Al4Pt2Ru (space group R-3m), -1% uniaxial strain along [0001] by HSE12s+SOC -> V/N 14.8 Å³/atom
Mg4ZnO5 (space group R-3m), at 3 GPa by AM05 -> V/N 9.4 Å³/atom
TiLu2MgO6 (space group R-3) by r2SCAN meta-GGA -> V/N 11.4 Å³/atom
BeMgGe2P4 (space group I-4), -1% biaxial strain in the (110) plane by GGA-PBEsol -> V/N 19.3 Å³/atom
MnTa2Ti2 (space group Fmmm) by GGA-PBEsol -> V/N 15.6 Å³/atom
diindium trioxide (In2O3) (space group Pbcn), -0.75% uniaxial strain along [010] by r2SCAN+D4 -> V/N 12.2 Å³/atom [experiment: unstrained In2O3 (R-3c): volume = 12.61 Å³/atom (diffraction)]
PbSr6O8 (space group Fm-3m) by GGA-PBEsol -> V/N 17.4 Å³/atom
Y2Cu2GeSn (space group P3m1) by PET-OMAD-S (machine-learned potential) -> V/N 19.5 Å³/atom
BiIn4Sb3 (space group P-43m), +2.4% uniaxial strain along [001] by vdW-DF2 -> V/N 41.4 Å³/atom
ScRb2Cl5 (space group P4/mmm) by GGA-PBEsol -> V/N 31.8 Å³/atom
Cu4Au2Pt (space group I4/mmm) by r2SCAN meta-GGA -> V/N 15.2 Å³/atom
stannite Cu2ZnSiTe4 (space group I-42m), -0.75% uniaxial strain along [110] by HSE06 hybrid DFT -> V/N 26.8 Å³/atom
K3Na2Br5 (space group C2/m) by MACE-MPA-0 (machine-learned potential) -> V/N 33.7 Å³/atom
TiVSiC3 (space group P3m1) by GGA-PBEsol -> V/N 11.4 Å³/atom
Y2AsN (space group P4/mmm) by GGA-PBEsol -> V/N 19.4 Å³/atom
GaMoTi2 (space group P4/mmm) by SCAN+rVV10 -> V/N 15.6 Å³/atom